Simulation summary

hybrid DFT (HSE06) predicts that TaLi7O6 (#146) has a computed smallest direct gap of 6.35 eV and a computed Eg (with SOC) of 6.08 eV.
DFT (r2SCAN) predicts that Zn3Ag2Y(21-30) (#191) has a surface energy per unit area of 1.2 J m⁻².
r2SCAN+rVV10 predicts that the (100) surface of La5IrAu2 (Pbam) has a vacuum work function of 2.7 eV.
r2SCAN+rVV10 predicts that AgLiO (#139) has a heat of formation of -1.1 eV/atom.
DFT (r2SCAN) predicts that ReMg31C48 (#8) has a crystallographic density Dx of 2.92 g/cc, a decomposition energy (negative if stable) of 156 meV atom⁻¹ and a cohesive energy of 5.17 eV/atom.
DFT (r2SCAN) predicts that Er2Cu3In5 (Cmc21) has a crystallographic density Dx of 9.01 g/cc, a decomposition energy (negative if stable) of 40 meV atom⁻¹ and an electronic density of states at the Fermi level N(EF) of 0.33 per eV per atom.
DFT (r2SCAN) gives C15 Laves phase Pd2Ba (#227) a heat of formation of -0.6 eV/atom.
r2SCAN+rVV10 predicts that Mg4NiIn8Sn3As16 (I-4m2) has an average volume per atom of 27 A^3/atom.
DFT (r2SCAN) predicts that the (11-23) surface of CaZnSi (P-6m2) has a surface energy per unit area of 1.1 J m⁻².
DFT (r2SCAN) predicts that a neutral V_N center in HfY3N4 (#166) (N-rich chemical potentials) has a formation enthalpy of 4.4 eV.
DFT (r2SCAN) gives BaNb7O9 (P4/mmm) an elongation of the Wulff shape of 1, a Wulff shape flatness of 1.358, a Wulff area ratio A_{hkl}/A_total for the dominant form of 52 %, a weighted surface energy of the Wulff shape of 1.38 J m⁻² and a formation energy of a 5 nm nanoparticle of -2.354 eV/atom.
hybrid DFT (HSE06) gives CuAu-ordered Ga0.5Al0.5As (#115) a computed smallest direct gap of 1.97 eV and a computed Eg (with SOC) of 1.76 eV.
DFT (r2SCAN) predicts that Ba3GeO5 (#140) has a splitting between the lowest and next conduction bands at the conduction band minimum of 0.71 eV, a smallest separation ΔE_min to the next band for near-edge hole states of 0.00 eV, a hole effective mass in the lightest direction of 0.94 m_e, an absolute VBM offset between spin channels of 0.00 eV and an energy separation between the highest and second-highest valence bands at the VBM k-point of 0.00 eV.
DFT (r2SCAN) gives Ga2Ag(001) (#123) an Ead (intact H2O, r2SCAN) of -0.15 eV.
hybrid DFT (HSE06) predicts that Nb2SrO6 (#15) has a computed smallest direct gap of 4.73 eV, a crystallographic density Dx of 5.29 g/cc and a decomposition energy (negative if stable) of 79 meV atom⁻¹. As measured, Nb2SrO6 (P21/c) has a band gap of 4.18 eV (powder, UV-vis diffuse reflectance absorption edge). As measured, Nb2SrO6 (monoclinic, P21/c) has a density of 5.11 g/cm³ (298 K).
DFT (r2SCAN) predicts that CdAg4Mg8 (#139) has an average volume per atom of 20 A^3/atom.
DFT (r2SCAN) predicts that GaTi3C (#221) has an average volume per atom of 14 A^3/atom.
DFT (r2SCAN) predicts that Ti2CaO5(001) (#59) has a surface energy per unit area of 0.8 J m⁻².
r2SCAN+rVV10 gives yavapaiite-type BaHfP2O8 a heat of formation of -3.1 eV/atom.
hybrid DFT (HSE06) predicts that Cu3AsSe2S2 (#5) has an average volume per atom of 20 A^3/atom.
DFT (r2SCAN) predicts that WGa24B7N32 (#1) (remark: the magnetic order is undecided) has a magnetic moment of 0.0 Bohr magnetons per atom.
r2SCAN+rVV10 gives In3AsS3 (Cm) a computed Eg of 0.7 eV.
DFT (r2SCAN) predicts that C6H5N3 (#33) has a bulk modulus B0 of 5 GPa.
r2SCAN+rVV10 gives Ag2CuAsTe4 (I-4) a crystallographic density Dx of 6.15 g/cc, a decomposition energy (negative if stable) of 52 meV atom⁻¹, a cohesive energy of 2.92 eV/atom and an electronic density of states at the Fermi level N(EF) of 0.18 per eV per atom.